Crystal; Symmetry; Case; expt.; Theory; Remark; Result
LiNaTe; Pnma, no. 62; -; -; DFT (LDA); -; electron effective mass 0.19 electron masses
InPS4; I-4; at 2 GPa; InPS4 (I-4) at ambient pressure: volume 23.87 Å³/atom (diffraction); DFT-PBE; -; volume 23.7 Å³ per atom
rock-salt TiN; Fm-3m, no. 225; -; -; DFT (LDA); -; "density of states within about 0.2 eV of the Fermi level 0.387 states/eV per atom; mean Fermi velocity 7.546 10⁵ m/s"
CaBa2As2; Cmc2_1, no. 36; (001)-plane biaxial strain: +2.4%; -; DFT-PBEsol; -; electron effective mass 0.37 electron masses
ZnO; P4_2/mnm, no. 136; -; ZnO (P63mc): hole mass 0.59 m_e (overall value); revPBE+D3(BJ); -; hole mass (harmonic mean over directions) 0.444 m_e
GaAlPSb; P3m1; -; -; MACE-MPA-0 (machine-learned potential); without LO-TO splitting; highest zone-center phonon 417 cm⁻¹
Li4ZrO4; Cmcm; -; -; hybrid DFT (HSE06); -; calculated band gap 6.11 eV
MoGeSi; I4mm, no. 107; uniaxial strain ε = -0.75% along [001]; -; MACE-MPA-0 (machine-learned potential); -; "energy relative to the unstrained cell 0.885 meV/atom; uniaxial stress, positive in tension -2.625 GPa"
Al3PAs2; I-4m2, no. 119; -; -; GW (G₀W₀@PBEsol); -; calculated band gap 2.09 eV
AlSi2TaO8; I-4m2, no. 119; at the lattice parameters of ScSi2TaO8; -; HSEsol; -; calculated band gap 5.35 eV
Ti2N2O; Cmc2_1, no. 36; -; -; DFT (r2SCAN); without LO-TO splitting; highest zone-center phonon 879 cm⁻¹
shandite-type In2Ni3S2; -; uniaxial strain ε = +1.5% along [0001]; -; DFT-PBE; -; volume 16.7 Å³ per atom